Within BEEF-vdW, alpha-ThSi2-type LaSi2 (space group I41/amd) (remark: without LO-TO splitting) is found to have a highest zone-center phonon of 415 cm⁻¹.

Within PET-OMAD-S (machine-learned potential), Sc2In2GaN5 (space group R-3m, No. 166) (remark: without LO-TO splitting) is found to have a highest zone-center phonon of 619 cm⁻¹.

Within HSE06, PbCd2ZnSe4 (space group Pm, No. 6) (+2.4% biaxial strain in the (001) plane) (remark: without LO-TO splitting) is found to have a highest zone-center phonon of 207 cm⁻¹.

Within PBEsol, RbK2ReO4 (space group I-4, No. 82) (at 10 GPa) (remark: without LO-TO splitting) is found to have a highest zone-center phonon of 895 cm⁻¹.

Within rev-vdW-DF2, SnCl4 (space group P-43m, No. 215) (remark: without LO-TO splitting) is found to have a highest zone-center phonon of 360 cm⁻¹.

ScInS2 (space group R-3m, No. 166) was studied in HSE06 (remark: without LO-TO splitting), where its highest zone-center phonon equals 320 cm⁻¹.

Within r2SCAN, CsCl-type CoSi (space group Pm-3m, No. 221) (+2.25% shear strain between [001] and [110]) (remark: without LO-TO splitting) is found to have a highest zone-center phonon of 315 cm⁻¹. In the lab, unstrained CoSi (P213) shows a highest zone-centre phonon of 420 cm⁻¹ (single crystal, infrared reflectivity).

P2O3 (space group R3m) was studied in rev-vdW-DF2 (remark: without LO-TO splitting), where its highest zone-center phonon equals 924 cm⁻¹.

Within PBEsol, V5Si (space group Cmmm) (at 4.5 GPa) (remark: without LO-TO splitting) is found to have a highest zone-center phonon of 408 cm⁻¹.

MgTi2W (space group P4/mmm, No. 123) was studied in r2SCAN (remark: without LO-TO splitting), where its highest zone-center phonon equals 293 cm⁻¹.

Ta3Tl (space group P4/mmm) (at 4.5 GPa) was studied in LDA (remark: without LO-TO splitting), where its highest zone-center phonon equals 192 cm⁻¹.

Within r2SCAN, B2NSb (space group R3m, No. 160) (remark: without LO-TO splitting) is found to have a highest zone-center phonon of 1122 cm⁻¹.

Within PBEsol, AlB2-type TiB2 (space group P6/mmm, No. 191) (-2.25% uniaxial strain along [11-20], other dimensions held) (remark: without LO-TO splitting) is found to have a highest zone-center phonon of 969 cm⁻¹.

RaSr2Se3 (space group P-3m1) was studied in vdW-DF2 (remark: without LO-TO splitting), where its highest zone-center phonon equals 168 cm⁻¹.

TiAl2Si (space group Cmcm, No. 63) was studied in HSE06 (remark: without LO-TO splitting), where its highest zone-center phonon equals 436 cm⁻¹.

Within PBEsol, LiAgO (space group F-43m, No. 216) (remark: without LO-TO splitting) is found to have a highest zone-center phonon of 262 cm⁻¹.

Within r2SCAN, GaAl3N3P (space group Amm2) (remark: without LO-TO splitting) is found to have a highest zone-center phonon of 601 cm⁻¹.

Within PBEsol, Ta3W2Ti (space group P3m1) (remark: without LO-TO splitting) is found to have a highest zone-center phonon of 254 cm⁻¹.

BaPdZn2Si (space group I4mm, No. 107) (+4.5% shear strain between [110] and [001]) was studied in SevenNet-l3i5 (machine-learned potential) (remark: without LO-TO splitting), where its highest zone-center phonon equals 233 cm⁻¹.

anti-NiAs-type NbN (-1.6% uniaxial strain along [0001]) was studied in HSE12 (remark: without LO-TO splitting), where its highest zone-center phonon equals 725 cm⁻¹.

CsI (space group P63/mmc) was studied in PBEsol (remark: without LO-TO splitting), where its highest zone-center phonon equals 69 cm⁻¹. When CsI (Pm-3m) is measured, the highest zone-centre phonon is 63.71 cm⁻¹ (measured phonon dispersion).

Sr2HfO4 (space group Pbam) (+3% biaxial strain in the (001) plane, other dimensions held) was studied in HSE06 (remark: without LO-TO splitting), where its highest zone-center phonon equals 612 cm⁻¹.

Within SevenNet-0 (machine-learned potential), Pd6Au2Mg3Cd (space group I4mm, No. 107) (on the lattice of Pd6Au2Zn3Cd) (remark: doubtful: it relaxed to a cell whose proportions differ from the given one's by over 8%; without LO-TO splitting) is found to have a highest zone-center phonon of 280 cm⁻¹.

Within PET-OMAD-S (machine-learned potential), Zr2Si (space group I4/mcm, No. 140) (remark: without LO-TO splitting) is found to have a highest zone-center phonon of 323 cm⁻¹.